DFT results

ordered Cd0.25Zn0.75Te in P3m1, biaxial ε∥ = +1.2%, (0001) plane
functional: PBE0@PBE
calculated minimum direct band gap: 2.492 eV

ordered MoS1.5Se0.5, two-dimensional structure, ε_biax = -1% in plane
functional: DFT (PBEsol)
⟨dNN⟩: 2.403 Å
height difference Δz between the highest and lowest atoms: 3.295 Å
shortest Mo–neighbor distance in the first coordination shell: 2.378 Å
longest Mo bond length in the first coordination shell: 2.511 Å

ordered PbS0.5Te0.5 in C2/m
functional: PW91
average electron effective mass: 0.39 m_e

ScSbO4 in I-4
functional: revPBE+D3(BJ)-ATM
c33: 19.22 GPa
c44: 2.37 GPa
Hill-averaged Poisson ratio: 0.274
longitudinal wave speed cL in a polycrystal: 2.308 km/s
polycrystalline shear wave velocity: 1.288 km/s
Debye temperature (elastic): 148.1 K

Ta2NbN3 in P-6m2
functional: DFT (PBEsol)
DOS within ~0.4 eV of EF: 0.267 states/eV per atom
total energy with respect to the P63/mmc-ordered phase: 1.823 meV per atom

MoCrBi4 in C2, +1% [001] uniaxial strain
functional: DFT (PBEsol)
average volume per atom: 25 Å^3/atom

silicon carbide (SiC) in P3m1
functional: DFT-LDA
average volume per atom: 10 Å^3/atom
expt.: SiC (24-layer polytype, R3m): volume 10.37 Å³/atom (diffraction)

NbWS3Se in P3m1, biaxially strained by +2% in the (0001) plane, cell otherwise fixed
functional: DFT-LDA
DOS within ~0.2 eV of EF: 0.471 states/eV per atom

Ga2AlAs3 in P3m1, using the Ga2AlP3 cell parameters
functional: r2SCAN meta-GGA
average electron effective mass: 0.32 m_e

ordered In0.5Ga0.5Sb in P3m1
functional: DFT (PBE)
remark: doubtful
Voigt–Reuss–Hill shear modulus: 22.43 GPa
isotropic Young's modulus in the Voigt–Reuss–Hill (VRH) scheme: 56.57 GPa
c11: 71.29 GPa
c12: 26.00 GPa
c13: 18.50 GPa
c33: 86.98 GPa

Li2La2Ti3O10 in I4/mmm, biaxial ε∥ = +0.75%, (110) plane
functional: DFT (PBEsol)
average electron effective mass: 0.58 m_e

Sr2SiN2Cl2 in C2/m
functional: rVV10
average electron effective mass: 0.42 m_e

In2GeSiO7 in Cm
functional: PBE+rVV10L
calculated minimum direct band gap: 2.575 eV

Ruddlesden–Popper Sr3Co2O5Cl2
functional: DFT (PBEsol)
remark: doubtful
net spin moment: 0.2 μ_B/atom

B1 rubidium iodide
functional: PET-OMAD-S (machine-learned potential)
formation energy: -1.6 eV per atom
expt.: formation enthalpy -328.4 kJ/mol (298 K)

FeCo3S8 in R-3, +1% biaxial strain in the (0001) plane
functional: PET-OMat-S (machine-learned potential)
average volume per atom: 14 Å^3/atom

Ca2PdHgO4 in P4/mmm
functional: DFT (PBEsol)
remark: doubtful
DOS within ~0.2 eV of EF: 0.204 states/eV per atom

Ba3ZrSn2O9 in P4/mmm
functional: SevenNet-l3i5 (machine-learned potential)
Voigt–Reuss–Hill shear modulus: 89.58 GPa
isotropic Young's modulus in the Voigt–Reuss–Hill (VRH) scheme: 222.4 GPa
Hill-averaged Poisson ratio: 0.241
longitudinal wave speed cL in a polycrystal: 6.327 km/s
polycrystalline shear wave velocity: 3.696 km/s
Debye temperature (elastic): 495.6 K

Sc4GaN5 in R-3m
functional: DFT-LDA
remark: doubtful: the gap is so narrow that the bands may be inverted
average electron effective mass: 0.29 m_e

Si3CGe2 in P3m1, biaxial ε∥ = +3%, (0001) plane
functional: optB88-vdW
calculated energy gap: 0.0 eV

aluminum niobate (AlNbO4) in Cmmm, +2% [001] uniaxial strain
functional: SevenNet-l3i5 (machine-learned potential)
min. optical phonon freq. at Γ (imag. as negative): -126.4 cm⁻¹

TaMo2Co8Ni in Pmm2
functional: MACE-MPA-0 (machine-learned potential)
formation energy: -0.1 eV per atom

ordered Cd0.1Zn0.9 in Amm2, biaxial ε∥ = +1.5%, (001) plane
functional: SevenNet-0 (machine-learned potential)
average volume per atom: 16 Å^3/atom

ordered NbWS0.5Se3.5 in Pm, biaxial ε∥ = +2%, (001) plane
functional: PBE+D3(BJ)
cell length a: 5.893 Å
b lattice parameter: 3.406 Å
length of lattice vector c: 12.44 Å
density ρ: 7.570 g cm⁻³
⟨dNN⟩: 2.523 Å
shortest Se–neighbor distance in the first coordination shell: 2.539 Å

titanium dioxide (TiO2) in Pnma
functional: DFT (PBEsol)
average volume per atom: 17 Å^3/atom
expt.: TiO2 (P42/mnm): volume 10.41 Å³/atom (diffraction)

Ta4CoAl7 in Imm2
functional: DFT-LDA
DOS within ~0.4 eV of EF: 0.549 states/eV per atom
spin polarization around the Fermi energy: -0.60 %
maximum atom-resolved spin moment: 0.301 Bohr magnetons

ordered AuAl0.5Ga0.5SeTe, two-dimensional structure, using the In2AlGaSe2Te2 cell parameters
functional: PBE+D3(BJ)
remark: doubtful
electron work function: 4.9 eV

SnGe3Te4 in Cm, +2.4% biaxial strain in the (001) plane
functional: SCAN
average electron effective mass: 0.16 m_e

LiCuCl2 in P4/mmm
functional: DFT (PBEsol)
average electron effective mass: 0.29 m_e

Tl2LiInCl6 in P-3m1, at a pressure of 2 GPa
functional: DFT (PBE)
cell length a: 6.929 Å
length of lattice vector c: 6.059 Å
density ρ: 4.898 g cm⁻³
⟨dNN⟩: 2.710 Å
shortest In–neighbor distance in the first coordination shell: 2.519 Å
longest In bond length in the first coordination shell: 2.519 Å

Sr2CdOsO6 in Fm-3m
functional: MACE-MPA-0 (machine-learned potential)
bulk modulus K: 119 GPa

Ga3B3N5As in P3m1
functional: DFT-LDA
DOS within ~0.4 eV of EF: 0.117 states/eV per atom